Computed values

We ran DFT (r2SCAN) on orthorhombic WHf3N6 [Pcca] and found that its theoretical Eg is 0.90 eV.
We ran hybrid DFT (HSE06) on rhombohedral ScOBr [R-3m] and found that its theoretical Eg is 3.95 eV.
We ran r2SCAN+U on triclinic MoNi2O5 [P-1] and found that its theoretical Eg is 2.18 eV.
When monoclinic RuZr2O6 [P21/c] is calculated with DFT (r2SCAN), the theoretical Eg is 0.50 eV.
We ran hybrid DFT (HSE06) on monoclinic WCs4S5 [P21/m] and found that its theoretical Eg is 1.26 eV.
When rhombohedral WAl6O12 [R32] is calculated with hybrid DFT (HSE06), the theoretical Eg is 4.24 eV.
When hexagonal Al2Be3B3P3O18 [P-62c] is calculated with hybrid DFT (HSE06), the theoretical Eg is 7.75 eV.
We ran DFT (r2SCAN) on tetragonal Cu3YGe2 [I4/mmm] and found that its theoretical Eg is 0.00 eV.
When rhombohedral Be6C2O3 [R-3c] is calculated with DFT (r2SCAN), the theoretical Eg is 2.55 eV.
We ran hybrid DFT (HSE06) on rhombohedral Zn3MgS4 [R-3m] and found that its theoretical Eg is 1.37 eV. When Zn0.75Mg0.25S (alloy, P63mc) is measured, the band gap is 3.95 eV (film, 300 K, optical transmission).
We ran hybrid DFT (HSE06) on monoclinic MoMg3N4 [C2] and found that its theoretical Eg is 2.52 eV.
We ran DFT (r2SCAN) on monoclinic Be2B2O5 [P21] and found that its theoretical Eg is 8.79 eV.
When hexagonal Cr2MgC [P63/mmc] is calculated with DFT (PBEsol), the theoretical Eg is 0.00 eV.
When monoclinic Tc4Li2O9 [C2/c] is calculated with hybrid DFT (HSE06), the theoretical Eg is 2.18 eV.
We ran DFT (r2SCAN) on orthorhombic SnCaBa [Pnma] and found that its theoretical Eg is 0.51 eV.
When orthorhombic HoBaLi3O4 [Pnma] is calculated with DFT (r2SCAN) (remark: 4f levels left out), the theoretical Eg is 3.93 eV.